Simulation summary

- YSc2N3 (110) surface [I4/mmm], film 4.6 angstroms in thickness: PBE (remark: doubtful: it includes the strain energy of another functional's geometry) surface formation energy 0.93 J/m2
- SnGeO2 [P4/nmm], neutral O-site vacancy (VO) (next to 4 Ge), 32 atoms/cell: LDA calculated energy separation between the highest filled and lowest empty states 0.000 eV
- Ge5Si7 [P3m1]: PBE0 calculated largest Eg near the Fermi energy 1.516 eV, calculated energy separation between the highest filled and lowest empty states 1.516 eV
- MoAl5 [P6322], (10-10) surface, 12.7 Å film: EAM (force field) surface formation energy 1.33 J/m2
- L10 NiZn (110) surface [P4/mmm], film 9.6 angstroms in thickness: LDA work function Φ 4.75 eV
- CaCd2As2 (11-20) surface [P-3m1], film 8.7 angstroms in thickness: PBE IP 4.20 eV
- TaSi3C4 [P3m1], (11-20) surface, 4.7 Å film: PET-OMat-S (machine-learned potential) surface formation energy 2.21 J/m2
- ThSc3As4 [Pm-3m], neutral antisite Sc on the Th sublattice (ScTh), 32 atoms/cell: r²SCAN mean outward relaxation of the nearest neighbours around the defect -0.097 Å, maximum displacement of a host atom from its unrelaxed position 0.097 Å
- ZrTiGe2Si2 (110) surface [F222], film 4.3 angstroms in thickness: LDA work function Φ 4.50 eV
- HfTiGa4 [I-4m2], neutral Ga-site vacancy (VGa) (next to 6 Ga, 4 Hf and 2 Ti), supercell size: 24 atoms, reference: pure elements: PBE energy of formation 1.74 eV
- cubic BaCl2 [Fm-3m]: PBEsol atomic volume 31.4 Å³/atom; vs lab value: volume 32.95 Å³/atom (diffraction)
- Hf3C2N (001) surface [Immm], film 19.4 angstroms in thickness: PBE density of states within about 0.2 eV of the Fermi energy 0.252 states/eV per atom
- orthorhombic barium fluoride (010) surface [Pnma], film 4.1 angstroms in thickness: PBE electron affinity 1.32 eV
- zirconium nitride chloride (ZrNCl) [R-3m], Br-for-Cl substitution (BrCl), site fraction 1/8: MACE-MPA-0+D3(BJ) (machine-learned potential) ΔE_sub 0.39 eV
- Fe3Sn [Fm-3m]: MACE-MPA-0 (machine-learned potential) wavenumber of the lowest-lying optical phonon at the Brillouin zone centre (negative if imaginary) 166.4 cm⁻¹
- Cs2Tl2Cl3F3 [R3m], Pb-for-Tl substitution (PbTl) (site 1 of 2), site fraction 1/6: r²SCAN largest local magnetic moment (spin contribution) 0.157 Bohr magnetons
- SnGeO4 (110) surface [I41md], film 4.7 angstroms in thickness: HSE06@PBE electron affinity 6.00 eV
- layered perovskite Sr2VO4 (001) surface, film 19.2 angstroms in thickness: PBE density of states within about 0.2 eV of the Fermi energy 0.359 states/eV per atom, DOS spin polarization near EF 84.44 %, largest local magnetic moment (spin contribution) 0.667 Bohr magnetons
- SnMoSe4 [P21/m]: revPBE density of states within about 0.4 eV of the Fermi energy 0.348 states/eV per atom
- ZrTiN2 (10-10) surface [R-3m], film 4.5 angstroms in thickness: PBE (remark: doubtful: it includes the strain energy of another functional's geometry) surface formation energy 2.76 J/m2
- MoSeTe [P63mc], sheet, 2 layers: r²SCAN (remark: doubtful) electron affinity 3.43 eV
- MoSi4C5 [P3m1], neutral Mo-site vacancy (VMo), supercell size: 40 atoms, reference: pure elements: LAK (remark: doubtful: it includes the strain energy of another functional's geometry) energy of formation 1.91 eV
- copper thiochromite (CuCr2S4) [I41/amd], neutral Cu-site vacancy (VCu), supercell size: 28 atoms, reference: pure elements: r²SCAN (remark: doubtful: it includes the strain energy of another functional's geometry) energy of formation 1.62 eV
- N-melilite La2Si3N4O3 (100) surface, film 11.7 angstroms in thickness: PBE surface formation energy 2.16 J/m2
- PtNiSi2 [P4mm], Fe-for-Pt substitution (FePt), site fraction 1/8: PBEsol (remark: doubtful) ΔE_sub -0.14 eV
- Mg2Hg2ZnTe5 [Cm], neutral Hg-site vacancy (VHg) (site 1 of 2), 30 atoms/cell: PBE0 (remark: doubtful) net spin magnetization integrated over the cell 0.499 Bohr magnetons, largest local magnetic moment (spin contribution) 0.085 Bohr magnetons
- Ir2Ni, (0001)-oriented slab, ≈13-Å-thick layer, film plane {111} in the underlying cubic frame, outermost Ir exchanged for Ru: PBE mean nearest-neighbor separation 2.557 Å, distance between the outermost atomic planes 10.42 Å, separation between a replacement atom and the closest atom in the rest of the thin film 2.526 Å
- cubic Ag2O [Pn-3m], (111) surface, 10.9 Å film: PBE+D4 IP 5.03 eV
- orthorhombic bismuth selenide (100) surface [Pnma], film 17.5 angstroms in thickness: PBE electron affinity 4.40 eV
- Mg3Sn [P63/mmc], (0001) surface, 10.3 Å film: r²SCAN surface formation energy 0.52 J/m2
- NbMoCN [P3m1], (11-20) surface, 7.3 Å film: r²SCAN density of states within about 0.2 eV of the Fermi energy 0.373 states/eV per atom
- Sr2CuO4 (001) surface [I4/mmm], film 12.1 angstroms in thickness: LDA (remark: doubtful) density of states within about 0.2 eV of the Fermi energy 0.368 states/eV per atom